| Formula | Space group | System | Theory | Remark | Result | experiment |
|---|---|---|---|---|---|---|
| ordered Rb0.5K0.5Au | Fm-3m, No. 225 | at 3 GPa | GGA-PBEsol | - | a-axis length 7.585 angstrom; volumetric mass density 7.892 g cm⁻³; mean nearest-neighbour distance 3.284 angstrom; minimum first-shell distance around K 3.284 angstrom; longest center-to-vertex distance in the K coordination polyhedron 3.284 angstrom; change in cell volume -11.70 % | - |
| LaBC | I4mm, No. 107 | - | GGA-PBEsol | - | a-axis length 3.976 angstrom; cell length c 6.812 angstrom; volumetric mass density 4.988 g cm⁻³; mean nearest-neighbour distance 1.805 angstrom | - |
| hexagonal Mg2Ni | - | biaxially strained by +1% in the (11-20) plane | GGA-PBEsol | - | a-axis length 5.171 angstrom; cell length c 13.20 angstrom; volumetric mass density 3.525 g cm⁻³; mean nearest-neighbour distance 2.623 angstrom; minimum first-shell distance around Ni 2.554 angstrom; longest center-to-vertex distance in the Ni coordination polyhedron 2.672 angstrom | unstrained Mg2Ni (hexagonal, P6222): a = 5.19, c = 13.22 Å, density = 3.43 g/cm³ (calculated from unit cell) |
| lithium barium vanadium oxide Li2BaV2O7 | Cmcm, No. 63 | - | PBE+U | - | a-axis length 17.64 angstrom; lattice parameter b 5.466 angstrom; cell length c 5.468 angstrom | - |
| ditantalum silicide (Ta2Si) | I4/mcm, No. 140 | - | GGA-PBEsol | - | a-axis length 6.143 angstrom; cell length c 5.044 angstrom; volumetric mass density 13.61 g cm⁻³; mean nearest-neighbour distance 2.589 angstrom; minimum first-shell distance around Si 2.522 angstrom; longest center-to-vertex distance in the Si coordination polyhedron 2.623 angstrom | a = 6.145, c = 5.029 Å (tetragonal), density = 13.54 g/cm³ (tetragonal, theoretical density) |
| Pd2Ni3 intermetallic | C2/m, No. 12 | nonmagnetic calculation | GGA-PBE | doubtful | a-axis length 8.806 angstrom | - |
| Cd3F2Br2Cl2 | Fmmm, No. 69 | uniaxially strained by +0.5% along [001] | GGA-PBE | - | a-axis length 8.619 angstrom; lattice parameter b 10.77 angstrom; cell length c 11.64 angstrom; volumetric mass density 3.727 g cm⁻³; mean nearest-neighbour distance 2.409 angstrom; minimum first-shell distance around F 2.155 angstrom | - |
| thorium iridium silicide ThIr2Si2 | P4/nmm, No. 129 | biaxially strained by -1.5% in the (001) plane | r²SCAN | - | a-axis length 4.114 angstrom; cell length c 10.08 angstrom; volumetric mass density 13.09 g cm⁻³; mean nearest-neighbour distance 2.576 angstrom; minimum first-shell distance around Si 2.432 angstrom; longest center-to-vertex distance in the Si coordination polyhedron 2.438 angstrom | - |
| ordered InSe0.5S0.5 | P21/m, No. 11 | - | PBE+D3(BJ) | - | a-axis length 4.408 angstrom; lattice parameter b 4.055 angstrom; cell length c 11.00 angstrom; volumetric mass density 5.756 g cm⁻³; mean nearest-neighbour distance 2.621 angstrom | - |
| IrNiGe2 | Pmn21 | -0.5% biaxial strain in the (001) plane | GGA-PBE | - | a-axis length 3.611 angstrom; lattice parameter b 5.362 angstrom; cell length c 6.182 angstrom; volumetric mass density 10.99 g cm⁻³; mean nearest-neighbour distance 2.429 angstrom; minimum first-shell distance around Ir 2.428 angstrom | - |
| Ni2GeSi | Pmc21 | - | GGA-PBEsol | - | a-axis length 3.424 angstrom; lattice parameter b 5.623 angstrom; cell length c 5.176 angstrom; volumetric mass density 7.269 g cm⁻³; mean nearest-neighbour distance 2.290 angstrom; minimum first-shell distance around Ni 2.265 angstrom | - |
| ordered PbZr0.5Ti0.5O3 | P4mm, No. 99 | biaxially strained by +2.4% in the (001) plane | GGA-PBEsol | - | a-axis length 4.085 angstrom; cell length c 8.174 angstrom; volumetric mass density 7.908 g cm⁻³; mean nearest-neighbour distance 2.083 angstrom; minimum first-shell distance around Ti 1.777 angstrom; longest center-to-vertex distance in the Ti coordination polyhedron 1.777 angstrom | - |
| ordered NbAs0.25P0.75 | C2, No. 5 | - | r²SCAN | - | a-axis length 4.763 angstrom; lattice parameter b 11.52 angstrom; cell length c 4.763 angstrom; volumetric mass density 6.857 g cm⁻³; mean nearest-neighbour distance 2.545 angstrom; angle between the a and c axes of the conventional cell 90.39 deg | - |
| rock salt lithium chloride | - | uniaxially strained by -2% along [111] | r²SCAN | doubtful | a-axis length 5.098 angstrom; mean nearest-neighbour distance 2.549 angstrom; minimum first-shell distance around Cl 2.549 angstrom; longest center-to-vertex distance in the Cl coordination polyhedron 2.549 angstrom | unstrained LiCl (rock salt, Fm-3m): a = 5.143 Å (X-ray diffraction) |
| BaMn2As2 | I4/mmm | +1% biaxial strain in the (110) plane | GGA-PBEsol | - | a-axis length 4.012 angstrom; cell length c 13.15 angstrom; volumetric mass density 6.230 g cm⁻³; mean nearest-neighbour distance 2.639 angstrom; minimum first-shell distance around As 2.454 angstrom; longest center-to-vertex distance in the As coordination polyhedron 2.454 angstrom | unstrained BaMn2As2 (tetragonal ThCr2Si2-type, I4/mmm): a = 4.169, c = 13.473 Å (single crystal, 293 K, single-crystal x-ray diffraction) |
| PdTaNbS6 | - | sheet | GGA-PBEsol | - | a-axis length 3.229 angstrom; lattice parameter b 17.99 angstrom; mean nearest-neighbour distance 2.393 angstrom; thickness between the outermost atoms 3.661 angstrom; minimum first-shell distance around Nb 2.462 angstrom; longest center-to-vertex distance in the Nb coordination polyhedron 2.590 angstrom | - |
| ordered Hg0.5Zn0.5S0.5Te0.5 | R3m, No. 160 | - | GGA-PBE | - | a-axis length 4.259 angstrom; cell length c 42.87 angstrom; volumetric mass density 6.298 g cm⁻³; mean nearest-neighbour distance 2.570 angstrom; minimum first-shell distance around Te 2.666 angstrom; longest center-to-vertex distance in the Te coordination polyhedron 2.805 angstrom | - |
| Zr4C3N | R-3m, No. 166 | biaxially strained by -0.8% in the (10-10) plane | GGA-PBE | - | a-axis length 3.320 angstrom; cell length c 32.16 angstrom; volumetric mass density 6.776 g cm⁻³; mean nearest-neighbour distance 2.307 angstrom; minimum first-shell distance around Zr 2.285 angstrom; longest center-to-vertex distance in the Zr coordination polyhedron 2.383 angstrom | - |
| SnGe7 | Pmm2 | - | GGA-PBE | - | a-axis length 4.151 angstrom; lattice parameter b 8.317 angstrom; cell length c 5.873 angstrom; volumetric mass density 5.136 g cm⁻³; mean nearest-neighbour distance 2.517 angstrom | - |
| LaMnSi2 | Cmcm | -1% biaxial strain in the (010) plane | GGA-PBEsol | - | a-axis length 4.066 angstrom; lattice parameter b 17.66 angstrom; cell length c 3.952 angstrom; volumetric mass density 5.852 g cm⁻³; mean nearest-neighbour distance 2.525 angstrom; minimum first-shell distance around Mn 2.335 angstrom | LaMnSi2 (Cmcm): a = 4.191, b = 17.68, c = 4.073 Å (powder X-ray diffraction, on the paper's own axes) |
| cadmium gallium tin oxide CdGa2SnO6 | P-3m1, No. 164 | - | PBE+D3(BJ) | - | a-axis length 3.253 angstrom; cell length c 13.59 angstrom; volumetric mass density 6.222 g cm⁻³; mean nearest-neighbour distance 1.975 angstrom; minimum first-shell distance around Cd 2.285 angstrom; longest center-to-vertex distance in the Cd coordination polyhedron 2.285 angstrom | - |
| Cs4SnS4 | P-43m | - | GGA-PBE | - | a-axis length 7.125 angstrom; volumetric mass density 3.574 g cm⁻³; mean nearest-neighbour distance 2.930 angstrom | - |
| 4H-strontium manganite | - | - | GGA-PBE | not the ground state | a-axis length 5.505 angstrom; cell length c 9.187 angstrom; volumetric mass density 5.250 g cm⁻³; mean nearest-neighbour distance 2.076 angstrom; minimum first-shell distance around O 1.900 angstrom; longest center-to-vertex distance in the O coordination polyhedron 1.917 angstrom | a = 5.443, c = 9.07 Å (4H hexagonal, powder, diffraction) |
| Cd3SeTe2 | I-4m2, No. 119 | at 1.5 GPa | GGA-PBEsol | - | a-axis length 4.464 angstrom; cell length c 18.77 angstrom; volumetric mass density 5.963 g cm⁻³; mean nearest-neighbour distance 2.705 angstrom; minimum first-shell distance around Te 2.769 angstrom; longest center-to-vertex distance in the Te coordination polyhedron 2.770 angstrom | - |